Simulation summary

| Compound | Space group | System | observed | Method | Remark | Result |
|---|---|---|---|---|---|---|
| Hf2ZrSe4Te2 | P3m1 | +2% biaxial strain in the (0001) plane, other dimensions held | - | rev-vdW-DF2 | - | density of states within about 0.2 eV of the Fermi level 0.212 states/eV per atom; energy relative to the unstrained cell 7.858 meV/atom; mean in-plane stress, positive in tension 2.237 GPa |
| FeNiGe2 | Pmc21 | - | - | PBEsol | - | density of states within about 0.2 eV of the Fermi level 0.773 states/eV per atom; spin polarisation near the Fermi level -55.69 %; largest spin moment on one atom 1.397 μB |
| RuCaO₂Se | P4/mmm | at 15 GPa | - | PW91 | - | density of states within about 0.2 eV of the Fermi level 0.501 states/eV per atom |
| Au₃AsSe₄ | I4̄2m | - | - | r2SCAN | - | density of states within about 0.2 eV of the Fermi level 0.455 states/eV per atom |
| Ti₂LuLaO₆ | P4/mmm | - | - | r2SCAN | - | density of states within about 0.2 eV of the Fermi level 0.412 states/eV per atom |
| InPd₂As | Pmn2₁ | - | - | LDA | - | density of states within about 0.2 eV of the Fermi level 0.294 states/eV per atom |
| W7Mo | P-4m2 | - | - | PBEsol+SOC | doubtful | density of states within about 0.2 eV of the Fermi level 0.381 states/eV per atom |
| Ag₃Cd | I4/mmm | - | - | PBE | - | density of states within about 0.2 eV of the Fermi level 0.261 states/eV per atom; mean Fermi velocity 14.04 10⁵ m/s |
| ordered Hf₀.₂₅Zr₀.₇₅Si | Pm | - | - | PBE | - | density of states within about 0.2 eV of the Fermi level 0.252 states/eV per atom |
| B27 TiSi | - | +0.75% biaxial strain in the (001) plane | - | PBE | - | density of states within about 0.2 eV of the Fermi level 0.314 states/eV per atom; energy relative to the unstrained cell 1.150 meV/atom; mean in-plane stress, positive in tension 2.291 GPa |
| B31 NiSi | - | at 6 GPa | NiSi (MnP type, Pnma) at ambient pressure: melting point = 992 °C | r2SCAN | - | density of states within about 0.2 eV of the Fermi level 0.244 states/eV per atom; melting point 1386 K |
| RuSi₂ | Fm3̄m | - | - | rSCAN | - | density of states within about 0.2 eV of the Fermi level 0.698 states/eV per atom; mean Fermi velocity 5.978 10⁵ m/s |
| Sn₂GePb₅ | Pmm2 | - | - | PBE | - | density of states within about 0.2 eV of the Fermi level 0.227 states/eV per atom |
| SnVS₂Se₂ | P3m1 | +1.6% biaxial strain in the (0001) plane | - | rev-vdW-DF2 | - | density of states within about 0.2 eV of the Fermi level 0.504 states/eV per atom; spin polarisation near the Fermi level 79.22 %; largest spin moment on one atom 1.236 μB; energy relative to the unstrained cell 4.337 meV/atom; mean in-plane stress, positive in tension 1.782 GPa |
| Ti4CoNiCu2 | P4mm | - | - | r2SCAN | - | density of states within about 0.2 eV of the Fermi level 0.726 states/eV per atom; spin polarisation near the Fermi level -13.48 %; largest spin moment on one atom 1.514 μB |
| body-centered cubic Nb | - | - | - | WC | - | density of states within about 0.2 eV of the Fermi level 1.504 states/eV per atom; mean Fermi velocity 5.658 10⁵ m/s |
| CuAu₂Co | C2/m | +2% biaxial strain in the (100) plane, other dimensions held | - | PBEsol | - | density of states within about 0.2 eV of the Fermi level 1.048 states/eV per atom; mean Fermi velocity 2.572 10⁵ m/s; spin polarisation near the Fermi level -73.16 %; largest spin moment on one atom 1.749 μB; energy relative to the unstrained cell 12.65 meV/atom; mean in-plane stress, positive in tension 6.849 GPa |
| VNi3Te8 | - | sheet, +0.75% biaxial strain in its plane | - | PBEsol | - | density of states within about 0.2 eV of the Fermi level 0.705 states/eV per atom; spin polarisation near the Fermi level 18.85 %; largest spin moment on one atom 1.110 μB; energy relative to the unstrained cell 0.245 meV/atom; mean in-plane stress, positive in tension 0.124 N/m |
| CdCuS2 | R3m | - | - | PW91 | - | density of states within about 0.2 eV of the Fermi level 0.597 states/eV per atom; mean Fermi velocity 3.641 10⁵ m/s |
| ZnCuS₂ | P4̄m2 | - | - | r2SCAN | - | density of states within about 0.2 eV of the Fermi level 0.666 states/eV per atom; mean Fermi velocity 3.288 10⁵ m/s |
| ordered Hf₀.₂₅Ti₀.₇₅N | C2/m | +1.5% biaxial strain in the (001) plane | - | PBE | - | density of states within about 0.2 eV of the Fermi level 0.453 states/eV per atom; energy relative to the unstrained cell 7.474 meV/atom; mean in-plane stress, positive in tension 7.727 GPa |
| NiFe | Pm3̄m | - | NiFe (alloy, Fm-3m): ordered moment = 2.6 μB (for Fe, neutron diffuse scattering) | PBE | - | density of states within about 0.2 eV of the Fermi level 1.547 states/eV per atom; mean Fermi velocity 2.685 10⁵ m/s; spin polarisation near the Fermi level -78.68 %; largest spin moment on one atom 2.753 μB |
| full-Heusler InNi₂Ti | - | -0.75% biaxial strain in the (001) plane | - | optB86b-vdW | - | density of states within about 0.2 eV of the Fermi level 0.881 states/eV per atom; mean Fermi velocity 2.794 10⁵ m/s |
| TaGa3 | I4/mmm | on the lattice of TaAl3 | - | PBEsol | - | density of states within about 0.2 eV of the Fermi level 0.215 states/eV per atom; mean Fermi velocity 3.620 10⁵ m/s; Drude plasma energy (mean over directions) 2.762 eV; Drude plasma energy (in the basal plane) 2.896 eV; Drude plasma energy (along c) 2.473 eV; resistivity times mean free path, ρλ (mean over directions) 32.15 10⁻¹⁶ Ω m² |